DFT results

Mo$_3$CuSe$_3$ (P6$_3$/m, #176)
functional: derived from a Pourbaix diagram (r2SCAN, with tabulated energies of ions and oxides)
maximum aqueous decomposition free energy per molybdenum atom between −0.2 and 0.2 V at pH 0: 1.13 eV